Computed values

CoAu<sub>2</sub>Ni<sub>2</sub> (No. 107) (at the lattice parameters of CoPd<sub>2</sub>Ni<sub>2</sub>) was studied in hybrid DFT (HSE06), where its density of states within about 0.2 eV of the Fermi energy equals 0.327 states/eV per atom, its DOS spin polarization near E<sub>F</sub> equals -47.02 % and its maximum local spin moment equals 2.152 μB.
Within rev-vdW-DF2, SnCdSSe (No. 6) is found to have a density of 5.881 g cm⁻³, a mean NN distance of 2.734 angstrom, an a-axis length of 4.129 angstrom, a b-axis length of 4.116 angstrom, a lattice parameter c of 11.37 angstrom and an angle β between the conventional lattice vectors a and c of 90.11 degrees.
Within TM, La<sub>2</sub>RhPdB<sub>2</sub>N<sub>2</sub> (No. 115) is found to have a formation energy per atom of -1.11 eV per atom.
ordered Ti<sub>2</sub>MnRh<sub>2</sub>AuAl<sub>1.5</sub>Ga<sub>0.5</sub> (No. 42) (under uniaxial strain of +3% in the [010] direction, other dimensions fixed) was studied in DFT (PBEsol), where its density of states within about 0.4 eV of the Fermi energy equals 0.472 states/eV per atom, its energy relative to the unstrained structure equals 11.46 meV atom⁻¹ and its uniaxial stress σ (positive in tension) equals 8.413 GPa.
C10H18Br2N4S2Sn (P-1) was studied in MACE-MPA-0+D3(BJ) (machine-learned potential), where its cell volume per atom equals 12.0 Å³/atom. Experiment gives C10H18Br2N4S2Sn (P-1) a volume of 11.75 Å³/atom (293 K, diffraction).
Within DD-r2SCANH, Cs6OTe2 (P-3m1) (at 0.5 GPa) is found to have a strong-absorption onset (α = 10 μm⁻¹) of 3.881 eV, a R at 589 nm of 11.63 %, a 589 nm refractive index of 2.035, an extinction coefficient at 589 nm of 0.000, a 193 nm refractive index of 1.908 and an extinction coefficient at 193 nm of 1.368.
Within DFT (r2SCAN), MgSnS<sub>2</sub> (No. 25) is found to have a density of 3.996 g cm⁻³, a mean NN distance of 2.647 angstrom, an a-axis length of 3.837 angstrom, a b-axis length of 5.593 angstrom and a lattice parameter c of 12.03 angstrom.
Within DFT (r2SCAN), MgMn<sub>2</sub>GeO<sub>6</sub> (No. 146) (remark: not the ground state) is found to have a formation energy per atom of -2.23 eV per atom.
anticotunnite lithium oxide (pressurized to 8 GPa) was studied in DFT (r2SCAN), where its directionally averaged hole effective mass (harmonic mean) equals 1.541 m_e.
MgLa4Ag2Zn (R-3m) was studied in PET-OMat-S (machine-learned potential), where its shear modulus (VRH average) equals 12.15 GPa, its Young's modulus E in the Hill approximation equals 33.36 GPa, its elastic modulus C<sub>11</sub> equals 65.76 GPa, its elastic modulus C<sub>12</sub> equals 37.99 GPa, its elastic modulus C<sub>13</sub> equals 26.79 GPa and its elastic modulus C<sub>33</sub> equals 77.41 GPa.
AgMnBi (P4/nmm) was studied in PBEsol+DMFT, where its max. long-lived d moment (PM state) equals 4.576 μB and its largest equal-time local magnetic moment of any d shell equals 4.627 μB.
Within DFT (PBEsol), Ca<sub>4</sub>ZnCu<sub>5</sub>Sn<sub>2</sub> (No. 38) is found to have a computed band gap E<sub>g</sub> of 0.00 eV.